First-principles data

When ErCrO4 (I41/amd, tetragonal) is calculated with r²SCAN+U, the mean atomic volume is 12.8 Å³/atom. In the lab, it shows a volume of 12.84 Å³/atom (diffraction).
When Sr2Si(CN2)4 (I-4, tetragonal) is calculated with r2SCAN meta-GGA, the magnetization M is 0.00 μ_B/atom.
When NaSbSe2 (Cc, monoclinic) is calculated with DD-r²SCANH with spin-orbit coupling, the calculated band gap is 1.51 eV. Measurements on NaSbSe2 (Fm-3m) find a band gap of 1.3 eV (298 K, approximate).
When KNiCl3 (Pnma) is calculated with r²SCAN+U, the magnetization M is 0.00 μ_B/atom.
When Cs2LiRuBr6 (P-3m1, trigonal) is calculated with r²SCAN+rVV10, the density ρ is 4.69 g/cm3, the formation energy with respect to competing phases is -11 meV/atom and the cohesive energy (E_coh) is 3.26 eV atom⁻¹.
When TmCrTeO6 (P-31c, trigonal) is calculated with HSE06 hybrid DFT (remark: 4f levels left out), the lowering of the HSE06 energy gap when all spins are set parallel is 0.18 eV and the HSE06 electronic gap with all magnetic moments aligned parallel is 4.30 eV.
When Li2Mg2Mn3As4 (I-42m, tetragonal) is calculated with r²SCAN+rVV10, the magnetization M is 0.00 μ_B/atom.
We ran r²SCAN+rVV10 on cubic SnO2 (Pa-3, cubic) and found that its calculated lowest direct bandgap is 1.74 eV. Measurements on SnO2 (P42/mnm) find a band gap of 3.5 eV (n-type electrode).